Compound	Symmetry	System	observed	Functional	ΔHf [eV/atom]
cubic Ir3Ho2Dy2	#199	-	-	DFT-r2SCAN	-0.9
tetragonal ordered Mg0.2Cd0.8Te	#119	-	-	r2SCAN+rVV10	-0.6
rhombohedral Zr5C3Sb2	#166	-	-	DFT-r2SCAN	-0.9
Fe7Al	I4/mmm	-	-	DFT-r2SCAN	-0.1
monoclinic La2O4	#12	-	-	r2SCAN+rVV10	-3.2
tetragonal ordered Mg0.25Hg0.25Zn0.5Se	#121	-	-	DFT-r2SCAN	-0.8
rhombohedral As4Se2S	#166	-	-	r2SCAN+D4	-0.1
Ta4N5	I4/m	-	-	DFT-r2SCAN	-1.3
SrCa4O5	C2/m	-	-	r2SCAN+rVV10	-3.2
monoclinic Ba2GeTe2Se2	#11	-	-	r2SCAN+rVV10	-1.4
hexagonal Ti2SiN	#194	-	-	r2SCANh	-1.3
tetragonal Rh5Ti	#123	-	-	DFT-r2SCAN	-0.4
K4NiO4	P42/nmc	-	-	DFT-r2SCAN	-1.3
trigonal ZnMgCaP2	#156	-	-	DFT-r2SCAN	-1.0
orthorhombic Pd4SiAs	#62	-	-	DFT-r2SCAN	-0.6
orthorhombic Cd3TeS2	#43	-	-	DFT-HSE06	-0.7
kusachiite (bismuth cuprate)	-	-	-	r2SCAN+rVV10	-1.2
monoclinic Hf15SrGe16	#8	no spin	-	DFT-r2SCAN	-0.6
cubic lanthanum titanium trioxide	-	-	-	DFT-r2SCAN	-3.5
monoclinic Ca2V2O7 (calcium pyrovanadate)	#12	-	Ca2V2O7 (P-1): formation enthalpy = -3083.4 kJ/mol (298 K)	DFT-r2SCAN	-3.0
trigonal AlFe2O6	#150	-	-	DFT-r2SCAN	-1.8
SrCeO3	Pnma	-	formation enthalpy = -1687 kJ/mol, or -3.497 eV/atom (298.15 K, solution calorimetry in HCl + KI)	DFT-r2SCAN	-3.4
Ba3Al2Ge3	Pnma	-	-	DFT-r2SCAN	-0.5
cubic Rh31Ta	#221	-	-	DFT-r2SCAN	-0.1
monoclinic Rb4BiAlI10O30	#5	-	-	r2SCANh	-0.8
PrGaO3	Pnma	-	-	DFT-r2SCAN	-2.9
AgGe2SbTe4	Pm	-	-	DFT-r2SCAN	-0.1
orthorhombic Ga2SrB2O7	#63	-	-	DFT-r2SCAN	-2.6
kesterite SnBeCu2Se4	-	-	-	r2SCAN+rVV10	-0.5
cubic Zr3ScO	#221	-	-	r2SCAN+rVV10	-1.2
orthorhombic RuThDy2	#62	-	-	DFT-r2SCAN	-0.4
monoclinic RuLuO4	#14	-	-	DFT-r2SCAN	-2.2